Calculated properties

iron cobalt silicide Fe₆CoSi (P4/mmm, no. 123), (110) in-plane biaxial strain of +1.5%, no out-of-plane cell relaxation
functional: r²SCAN
net magnetization: 2.09 Bohr magnetons per atom

YFe2C2 (I4/mmm), on the lattice of LaFe2C2
functional: AM05+U
near-Fermi-level density of states (DOS, window half-width ≈ 0.2 eV): 0.664 states/eV per atom

intermetallic WNiCu (Cmmm, no. 65)
functional: SG4
near-Fermi-level density of states (DOS, window half-width ≈ 0.2 eV): 0.884 states/eV per atom

HfMnO4 (P21/c)
functional: optB88-vdW
calculated minimum direct band gap: 0.966 eV

HgSnSTe (P2₁/m, no. 11)
functional: WC
near-Fermi-level density of states (DOS, window half-width ≈ 0.2 eV): 0.290 states/eV per atom

PS₃F (Pc, no. 7), (100) in-plane biaxial strain of +3.6%, no out-of-plane cell relaxation
functional: LDA
calculated minimum direct band gap: 2.265 eV

C₁₈H₁₉F₂FeN₆O₃S₂ (Cc, no. 9)
functional: rVV10
remark: doubtful: the run may have ended in a false, metastable or unconverged electronic or spin state
net magnetization: 0.10 Bohr magnetons per atom

lanthanum germanide La₅Ge₄ (C2/m, no. 12)
functional: r²SCAN
near-Fermi-level density of states (DOS, window half-width ≈ 0.2 eV): 0.615 states/eV per atom

CaSnC2O6 (R-3), -1.5% biaxial strain in the (0001) plane
functional: GGA-PBEsol
me*: 1.09 m₀

intermetallic W₂CoAg (Pmm2, no. 25)
functional: EAM (force field)
remark: without LO-TO splitting
highest-frequency Γ mode without LO–TO splitting: 199 cm-1

B20 manganese silicide, under biaxial strain of -0.5% in the (110) plane
functional: GGA-PBEsol
net magnetization: 0.44 Bohr magnetons per atom
measured: unstrained MnSi (P213): saturation moment per atom 0.2 μB (below Curie temperature)

intermetallic Fe₅RhPt₂ (I4/mmm, no. 139), under biaxial strain of +2% in the (001) plane
functional: GGA-PBEsol
remark: doubtful
energy difference ΔE with respect to the unstrained lattice: 5.883 meV/atom

Mn₄P₂O₉ (Pnma, no. 62)
functional: GGA-PBEsol
directional harmonic mean hole mass ⟨1/mh*⟩⁻¹: 2.329 m₀
polycrystalline shear modulus in the Voigt-Reuss-Hill approximation: 30.95 GPa
modulus of elasticity (Hill average): 82.85 GPa
highest spin moment of any atom: 4.199 Bohr magnetons
Poisson's ratio νH in the Hill approximation: 0.338
isotropic aggregate VP: 5.841 km s⁻¹

intermetallic RhPt₅ (Cmmm, no. 65)
functional: r²SCAN+SOC
near-Fermi-level density of states (DOS, window half-width ≈ 0.2 eV): 1.650 states/eV per atom

cinnabar (HgS) (P3221), +4.5% shear strain between [1-100] and [11-20]
functional: SCAN0
calculated minimum direct band gap: 3.406 eV
measured: unstrained HgS (cinnabar (alpha), P3121): band gap 2.1 eV (direct)

intermetallic ScTa₂Sn₄ (I4/mmm, no. 139)
functional: r²SCAN+D3(BJ)-ATM
near-Fermi-level density of states (DOS, window half-width ≈ 0.2 eV): 0.680 states/eV per atom

GdCoPbSi2 (Aem2)
functional: PET-OMat-S (machine-learned potential)
V/N: 19.5 Å3/atom

TiTa4Re5 (P4/mmm)
functional: vdW-DF2
near-Fermi-level density of states (DOS, window half-width ≈ 0.2 eV): 0.486 states/eV per atom

Na2AlGaTe4 (Pc)
functional: GAM
directional harmonic mean hole mass ⟨1/mh*⟩⁻¹: 0.455 m₀

intermetallic Hf₃Zr₂Co₂ (C2/m, no. 12)
functional: SevenNet-0 (machine-learned potential)
formation energy: -0.27 eV per atom

hcp argon
functional: LDA (VWN)
me*: 0.60 m₀
measured: Ar (solid, Fm-3m): electron mass 0.45 m_e (from Wannier series of CH3I impurity, impurity exciton spectra)

LiAs₃O₈ (C2/m, no. 12), under biaxial strain of +3% in the (001) plane
functional: G0W0+BSE
exciton binding energy (lowest direct state): 0.613 eV
spectral position of the lowest-energy bright exciton: 3.504 eV
n(589 nm) with excitonic effects: 1.851

intermetallic Au₈Cd₃ (C2/m, no. 12)
functional: HSE
formation energy: -0.16 eV per atom

tantalum boride Ta₃B₄ (Immm, no. 71), under biaxial strain of +2.4% in the (001) plane
functional: r²SCAN
V/N: 10.7 Å3/atom
measured: unstrained Ta3B4 (Immm): volume 10.30 Å³/atom (diffraction)